- CuNiSeTe (R3m): GGA-PBEsol volume 17.1 Å³/atom
- Pb2Si4C3Ge3 (P3m1), at 1 GPa: rev-vdW-DF2 volume 17.8 Å³/atom
- Sc5Al2N7 (C2/m), -1% biaxial strain in the (001) plane: PET-OMat-S (machine-learned potential) volume 10.6 Å³/atom
- ordered NaBiS$_{1.5}$Se$_{0.5}$ (Imm2): DFT-LDA volume 23.1 Å³/atom
- MgZn$_2$O$_3$ (P3m1), +1.5% biaxial strain in the (0001) plane: PET-OMat-S (machine-learned potential) volume 12.5 Å³/atom
- CoFe (R-3m): MEAM (force field) volume 11.6 Å³/atom; vs experiment: CoFe (Pm-3m): volume 11.66 Å³/atom (diffraction)
- Pb2ZrTiO6 (Amm2), +1% uniaxial strain along [010]: GGA-PBE volume 14.3 Å³/atom
- NaBiSe$_2$ (R-3m): GGA-PBEsol volume 26.4 Å³/atom
- ordered In$_{0.5}$Ga$_{0.5}$Te (I4/mcm), +2.4% uniaxial strain along [001]: GGA-PBE volume 31.3 Å³/atom
- ordered Sn$_{0.3125}$Ge$_{0.0625}$Si$_{0.625}$ (P2): GFN1-xTB (tight binding) volume 24.4 Å³/atom
- B2 NbRu (Pm-3m): GGA-PBEsol volume 15.4 Å³/atom; vs experiment: volume 16.14 Å³/atom (diffraction)
- ordered Al$_{0.5}$Ga$_{0.5}$As (Cm): PET-MAD-S 1.6 (machine-learned potential) volume 22.9 Å³/atom
- zinc-blende GaSb (F-43m), at 4 GPa: GGA-PBE volume 27.8 Å³/atom
- ordered Sn$_{0.25}$Si$_{0.75}$O$_2$ (C2): GGA-PBE volume 16.4 Å³/atom
- δ′-NbN (P63/mmc), -1% uniaxial strain along [0001]: PET-OMAD-S (machine-learned potential) volume 10.4 Å³/atom; vs experiment: unstrained NbN (P63/mmc): volume 10.55 Å³/atom (diffraction)
- Ge$_9$SnSi$_2$ (Cm): optB88-vdW volume 24.5 Å³/atom
- MgY$_2$Ge$_2$ (P4/mbm), -3% biaxial strain in the (100) plane: GGA-PBEsol volume 20.9 Å³/atom
- antifluorite Rb2Se (Fm-3m), at 2 GPa: CHGNet 0.3.0 (machine-learned potential) volume 39.8 Å³/atom; vs experiment: Rb2Se (Fm-3m) at ambient pressure: volume 42.97 Å³/atom (diffraction)
- Th2Zn (I4/mcm): SevenNet-0 (machine-learned potential) volume 27.0 Å³/atom; vs experiment: volume 27.15 Å³/atom (diffraction)
- rhombohedral BaTiO$_3$ (R3m), -1.5% uniaxial strain along [0001]: rigid-ion Morse (force field) (remark: doubtful) volume 12.7 Å³/atom; vs experiment: unstrained BaTiO3 (R3m): volume 12.85 Å³/atom (diffraction)
- Ru$_2$PtCuAl$_2$ (P-4m2): GGA-PBEsol volume 16.1 Å³/atom
- TlGaF$_4$ (I-4m2): GGA-PBE volume 19.0 Å³/atom
- ordered In$_{0.5}$Ga$_{0.5}$P$_{0.5}$As$_{0.5}$ (P-4m2), -0.75% biaxial strain in the (001) plane: PET-MAD-S 1.6 (machine-learned potential) volume 24.0 Å³/atom
- BaCuGaP$_2$ (I-4m2), +1% uniaxial strain along [100]: GGA-PBEsol volume 19.8 Å³/atom
- Fe$_5$Co$_2$ (Fmmm), +1.2% biaxial strain in the (001) plane: EAM (force field) volume 11.7 Å³/atom
- LaYPt$_4$Ga$_4$ (P4mm), -1% biaxial strain in the (001) plane: r²SCAN volume 18.7 Å³/atom
- MnFeNi (P3m1), -0.75% uniaxial strain along [0001]: GGA-PBE volume 10.6 Å³/atom
- BaYbMg$_4$Bi$_4$ (C2/m): SevenNet-0 (machine-learned potential) volume 33.0 Å³/atom
- cubic BaF$_2$ (Fm-3m), -3% biaxial strain in the (110) plane: GGA-PBE volume 20.0 Å³/atom; vs experiment: unstrained BaF2 (Fm-3m): volume 19.86 Å³/atom (diffraction)
- TaW2 (Fmmm): GGA-PBEsol volume 16.2 Å³/atom
- Mn$_2$PCl (R-3m), at 4.5 GPa: PET-OMat-S (machine-learned potential) volume 14.7 Å³/atom
- Ti$_3$SSe$_5$ (P3m1): optB88-vdW volume 22.0 Å³/atom